First-principles data

Q: What does DFT (r2SCAN) give for the KV₄O₁₀F(100) surface [No. 36]?
A: The E_vac − E_VBM is 6.77 eV.

Task: estimate the hybrid DFT (HSE06) result for hafnium oxide [No. 31].
Answer: volume 11.1 A^3/atom
Experiment gives HfO2 (P21/c) a volume of 11.53 Å³/atom (diffraction).

Q: What does r2SCAN+rVV10, harmonic give for CsAg₄GaSnAs₄Se₁₂ [No. 82] (element: Cs)?
A: The softest optical mode frequency at the Γ point (r2SCAN, negative for an unstable mode) is -11 cm-1, the r2SCAN frequency of the highest-lying Γ phonon before the LO-TO correction is 287 cm-1, the r2SCAN minimum phonon frequency ω_min over cell-doubling modes (< 0 if imaginary) is -9 cm-1, the largest-magnitude imaginary frequency in the r2SCAN phonon spectrum (shown as negative, 0 if none) is -11 cm-1 and the highest frequency in the r²SCAN phonon dispersion is 293 cm-1.

Task: estimate the r2SCAN+rVV10 result for the chalcopyrite silver indium sulfide(102) surface [No. 122].
Answer: surface energy 0.61 J m-2

Q: What does DFT (r2SCAN) give for InHf₄S₇ [No. 166]?
A: The ρ is 6.47 g/cm³, the decomposition energy (negative if stable) is 79 meV per atom, the cohesive energy Ec is 5.60 eV atom⁻¹ and the electronic density of states at the Fermi level N(EF) is 0.32 per eV per atom.

Q: What does DFT (r2SCAN) give for FeCo2Si6 [I4/mmm]?
A: The G-modulus is 63 GPa and the modulus of elasticity in tension is 169 GPa.

Q: What does r2SCAN+rVV10 give for InSnBi [No. 194]?
A: The volume is 28.7 A^3/atom.

Q: What does DFT (r2SCAN) give for Rh₃PbGe₂ [No. 191]?
A: The K0 is 159 GPa.

Task: estimate the r2SCAN+rVV10 result for Ag₃Au₃Sn₁₀P₁₂ [No. 160] (temperature: 300).
Answer: max. principal κL (300 K, BTE, r2SCAN) 0.49 W/m-K, Tr(κL)/3 of the isotopically pure material at 300 K (BTE, r2SCAN functional) 0.44 W/m-K, 4-phonon to total scattering rate ratio for heat-carrying modes (phonon BTE, r2SCAN, 300 K) 33.7 %, mean free path above which phonons carry half of the heat at 300 K (Boltzmann transport, r²SCAN) 1.9 nm, κph,a (300 K, r2SCAN BTE) 0.42 W/m-K and κ_lat,b (300 K, BTE, r2SCAN) 0.42 W/m-K

Q: What does DFT (r2SCAN) give for lanthanum dititanate [No. 4]?
A: The G-modulus is 69 GPa and the modulus of elasticity in tension is 179 GPa.

Task: estimate the r2SCAN's bands and phonons, by Fröhlich's formula result for Zn₂PtO₄ [No. 74].
Answer: larger of the electron and hole Fröhlich coupling constants, using r2SCAN phonons 1.9

Q: What does optB86b-vdW give for AuGa₂Te₄ [No. 166]?
A: The ρ is 6.98 g/cm³, the decomposition energy (negative if stable) is 109 meV per atom and the electronic density of states at the Fermi level N(EF) is 0.71 per eV per atom.

Task: estimate the DFT (r2SCAN) result for orthorhombic antiperovskite Sr₃SiO.
Answer: ε∞ 11.06, lowest Γ-point optical vibrational wavenumber 35 cm-1, highest Γ-point phonon frequency including LO–TO splitting 367 cm-1 and average polar-mode frequency ⟨ω⟩ 148 cm-1

Q: What does r2SCAN+U give for CuBeCoO₃ [No. 160] (temperature: 300)?
A: The lattice thermal conductivity along the c axis at 300 K (BTE, r2SCAN+U) is 68.22 W/m-K.

Q: What does DFT (r2SCAN) give for GaAlF6 [Imma]?
A: The volume is 14.9 A^3/atom.

Task: estimate the Boltzmann equation in PET-MAD, on a structure that the potential relaxed and DFT didn't result for zinc germanium nitride [No. 26] (temperature: 300).
Answer: directionally averaged lattice contribution to the thermal conductivity at 300 K (MLFF + BTE) 75.37 W/m-K, highest principal lattice thermal conductivity at 300 K from the Peierls–Boltzmann equation with a machine-learned force field 83.28 W/m-K, smallest principal value of the MLIP-based BTE lattice thermal conductivity tensor at 300 K 66.90 W/m-K, max-to-min anisotropy ratio of the phonon thermal conductivity at 300 K from BTE calculations with a machine-learned force field 1.24, average lattice thermal conductivity without isotope scattering at 300 K from the Boltzmann transport equation with a machine-learned interatomic potential 84.51 W/m-K and average phonon linewidth-to-frequency ratio at 300 K from the Boltzmann transport equation with a machine-learned interatomic potential 0.58 %